First-principles data

formula, space group, case, theory, remark, result, lab value
Heusler Rh2CuSn, Fm-3m, -, rev-vdW-DF2, -, D(E) averaged from about 0.2 eV below to about 0.2 eV above EF 0.415 states/eV per atom; Fermi velocity averaged over the Fermi surface 4.921 10⁵ m/s, -
Cs2Ge2Br3I3, Cm, -, LAK, -, hole effective mass (harmonic mean over directions) 0.048 m₀, -
WSSe, -, "free-standing 2D crystal, -2% equibiaxial in-plane strain", PBE, -, E(ε) − E(0) 12.61 meV per atom; average in-plane stress (tensile positive) -3.416 N/m, -
ordered LaRu3Si0.5Ge1.5, No. 187, -, PBEsol, -, D(E) averaged from about 0.4 eV below to about 0.4 eV above EF 0.883 states/eV per atom, -
VNbN2, No. 25, -, PET-OMat-S (machine-learned potential), -, lowest optical phonon frequency at Γ (imaginary shown as negative) 264.3 cm-1, -
CsRb2CrO3, P213, -, PBE+U, -, V/N 25.5 Å³ per atom, -
InGaAlN3, Cm, -, PBEsol, doubtful, one-third of the trace of the high-frequency dielectric tensor 6.212; directionally averaged long-wavelength refractive index 2.492, -
gamma-Nb4N3, I4/mmm, -, PBE, doubtful: it includes the strain energy of another functional's geometry, formation energy from the elements -1.16 eV per atom, -
TiHfMgO5, No. 38, ε_biax = -1% in the (100) plane, PBEsol, -, a 10.26 Å; b-axis length 3.818 Å; c-axis length 9.895 Å; volumetric mass density 5.668 g/cc; mean nearest-neighbour (NN) spacing 1.942 Å; shortest Ti–neighbor distance in the first coordination shell 1.794 Å, -
TaPtAs2I2, Pm, -, PBE+D3(BJ), -, formation energy from the elements -0.24 eV per atom, -
GeSi3O8, Cmmm, +1.5% biaxial strain in the (001) plane, HSE06@PBE, -, calculated E_gap 5.74 eV, -
Ba2CaSn3O9, Amm2, -, rigid-ion Morse (force field), doubtful, V/N 13.7 Å³ per atom, -
SrSnO3, R-3, -2% uniaxial strain along [0001], rigid-ion Morse (force field), -, V/N 14.7 Å³ per atom, unstrained SrSnO3 (Pnma): volume 13.13 Å³/atom (diffraction)
Co3MgO4, No. 156, -, PET-OMat-S (machine-learned potential), -, bulk modulus B0 129 GPa, -
Ni2ZnO4 spinel, -, ε_biax = +1.2% in the (111) plane, PBE, -, V/N 10.3 Å³ per atom, -
Pb3Zr2TiO9, Pm, -1.6% biaxial strain in the (010) plane, MACE-MPA-0 (machine-learned potential), -, E(ε) − E(0) 4.128 meV per atom; average in-plane stress (σxx + σyy)/2 (tensile > 0) -2.967 GPa, -
Al4TaTi, No. 38, -, r2SCAN, -, D(E) averaged from about 0.2 eV below to about 0.2 eV above EF 0.519 states/eV per atom, -
O3-ScNaO2, -, ε_biax = +4.5% in the (0001) plane, PET-OMat-S (machine-learned potential), -, E(ε) − E(0) 42.99 meV per atom; average in-plane stress (σxx + σyy)/2 (tensile > 0) 11.83 GPa, -
MoHfCSi, No. 160, -, PET-OMat-S (machine-learned potential), without LO-TO splitting, top zone-centre optical mode 626 cm-1, -
MnO2, No. 205, spin-restricted, PBEsol, doubtful, D(E) averaged from about 0.4 eV below to about 0.4 eV above EF 1.123 states/eV per atom, -
NiCoSb6, No. 12, -, PBE, -, largest local spin magnetic moment μ_spin 0.000 μ_B, -
Zn4YBa2O8, No. 65, with the lattice vectors of Ba2YCu4O8, PBE, -, mean nearest-neighbour (NN) spacing 2.099 Å; Zn-site bond length averaged over the 4 nearest neighbours 1.971 Å, -
ordered RuGe0.25Si0.75, No. 146, -, r2SCAN, doubtful: the gap is so narrow that the bands may be inverted, effective mass of electrons 1.16 m₀, -
Pb2OS, P-4m2, -, HSE06, -, calculated Eg (direct) 1.135 eV, -
HfNCl, No. 166, ε_biax = +2.4% in the (0001) plane, rev-vdW-DF2, -, calculated Eg (direct) 2.309 eV, "unstrained HfNCl (R-3m): smallest direct gap 4.0 eV (powder, optical spectroscopy)"
Ni13Tm3B2, No. 191, -, PBE, -, V/N 12.5 Å³ per atom, -
ordered Ge0.3Si0.7, No. 160, ε_biax = +1.5% in the (0001) plane, Tersoff (force field), -, V/N 21.2 Å³ per atom, -
CSi3, R3m, -, PBE, -, D(E) averaged from about 0.2 eV below to about 0.2 eV above EF 0.177 states/eV per atom; Fermi velocity averaged over the Fermi surface 6.564 10⁵ m/s, -
Al2GaN3, No. 164, "+2.4% biaxial strain in (0001), no Poisson relaxation", SevenNet-l3i5 (machine-learned potential), -, E(ε) − E(0) 20.32 meV per atom; average in-plane stress (σxx + σyy)/2 (tensile > 0) 14.44 GPa, -
ordered Sn0.5Ge0.5O2, No. 65, -1.2% [010] uniaxial strain, PET-OMat-S (machine-learned potential), -, V/N 11.1 Å³ per atom, -
Ni2PtTiSi8, No. 65, -, PET-OMat-S (machine-learned potential), -, V/N 14.8 Å³ per atom, -
LuGe2TaO6, No. 123, -, SevenNet-l3i5 (machine-learned potential), without LO-TO splitting, top zone-centre optical mode 795 cm-1, -